Calculated properties

With DFT (PBE), we obtain for Cd4HgZnS6 [No. 8] (at a pressure of 2 GPa) a hole mass (harmonic mean over directions) of 0.260 m_e.
Calculations on Sn3Bi2 [No. 224] (uniaxially strained by +3% along [111]) with DFT (PBE) yield a volume of 39.2 Å³/atom.
With GW (G0W0@PBE), we obtain for wurtzite GaN [No. 186] (+2% axial strain along [0001] at fixed cross-section) a calculated smallest direct gap of 2.866 eV. When unstrained GaN (P63mc) is measured, the band gap is 3.39 eV (bulk).
With DFT (PBE), we obtain for PrTiO2S [No. 123] (remark: not the ground state) a density of 5.540 g/cm³, a mean distance to the nearest neighbour of 2.233 Å, a lattice constant a of 3.970 Å, a lattice constant c of 4.809 Å and a mean distance from the Pr site to its 12 nearest neighbours of 3.014 Å.
With DFT (PBE), we obtain for hexagonal-diamond Ge [No. 194] (uniaxially strained by +2% along [11-20]) a volume of 24.1 Å³/atom. In the lab, unstrained Ge (Fd-3m) shows a volume of 22.64 Å³/atom (298 K, diffraction).
With DFT-LDA, we obtain for rhombohedral ScCuO2 (at a pressure of 6 GPa) an electron effective mass of 0.61 m_e.
With CHGNet 0.3.0 (machine-learned potential), we obtain for RuGe [No. 221] (keeping the RuSi lattice) a longitudinal speed of sound in a polycrystal of 6.373 km/s, a transverse speed of sound in a polycrystal of 1.680 km/s and an elastic Debye temperature of 244.8 K.
Calculations on Ni3Cu3Sn2 [No. 6] (+1.5% biaxial strain parallel to (001)) with optB88-vdW yield a density of states within about 0.2 eV of the Fermi level of 0.529 states/eV per atom.
Calculations on SnPtS2Se2 [No. 156] with MACE-MPA-0 (machine-learned potential) (remark: doubtful: it includes the strain energy of another functional's geometry) yield a formation energy of -0.33 eV/atom.
With PET-OMAD-S (machine-learned potential), we obtain for Sr2Ca2As2O [No. 35] (-2% biaxial strain parallel to (100)) an energy relative to the unstrained cell of 7.211 meV/atom and a mean in-plane stress, positive in tension of -2.445 GPa.
Calculations on Fe2BSb [No. 4] (+0.75% biaxial strain parallel to (001)) with DFT (PBE) yield a density of states within about 0.2 eV of the Fermi level of 0.659 states/eV per atom, a spin polarisation near the Fermi level of -39.67 %, a largest spin moment on one atom of 2.320 μB, an energy relative to the unstrained cell of 0.848 meV/atom and a mean in-plane stress, positive in tension of 1.349 GPa.
With DFT (PBE), we obtain for Pb2TiSnO6 [No. 25] (+1.5% biaxial strain parallel to (010), zero out-of-plane strain) a calculated smallest direct gap of 1.702 eV.
Calculations on FeCoNi2B2 [No. 42] with WC yield a magnetic moment of 0.51 μB/atom.
Calculations on ScGa3Al2N6 [No. 156] with PET-MAD-S 1.6 (machine-learned potential) yield a bulk modulus of 185 GPa.
With DFT (PBEsol), we obtain for NaLaPb2O6 [Amm2] a volume of 15.1 Å³/atom.
Calculations on α-cristobalite SiO2 [P41212] (-0.75% biaxial strain in the (001) plane) with DFT (PBE) yield a calculated smallest direct gap of 5.980 eV. Experimentally, unstrained SiO2 (P42/mnm) has an optical gap of 8.75 eV (single crystal, 290 K, optical absorption threshold).
With rev-vdW-DF2, we obtain for Ti2WMoTe8 [No. 187] (+1.6% axial strain along [1-100] at fixed cross-section) a calculated band gap of 0.00 eV.
With DFT (PBEsol), we obtain for Fe2CoNi [No. 47] a density of states within about 0.2 eV of the Fermi level of 1.067 states/eV per atom, a mean Fermi velocity of 2.807 10⁵ m/s, a spin polarisation near the Fermi level of -42.69 % and a largest spin moment on one atom of 2.509 μB.
Calculations on zinc-blende GaSb [F-43m] with DFT (PBE) yield a bulk modulus of 45 GPa. As measured, it has a bulk modulus of 56 GPa (polycrystal, 298 K).
Calculations on Ti2MnFe [No. 123] (+2.25% biaxial strain parallel to (001)) with DFT (PBE) (remark: without LO-TO splitting) yield a highest zone-center phonon of 344 cm-1.
Calculations on Sn4SSe3 [Pm] with GLLB-SC yield an electron effective mass of 0.19 m_e.
With MACE-MPA-0 (machine-learned potential), we obtain for Mg2Ni [Fm-3m] a formation energy of 0.04 eV/atom. Measurements on Mg2Ni (P6222) find a formation enthalpy of -36.3 kJ/mol (calorimetry).
Calculations on SnGeSi5C5 [No. 8] (+1% biaxial strain parallel to (001)) with DFT (r2SCAN) yield a volume of 17.1 Å³/atom.
With DFT (PBEsol), we obtain for CrMoN2 [No. 156] (-1% biaxial strain parallel to (0001)) a strain normal to the (0001) plane of 0.509 %.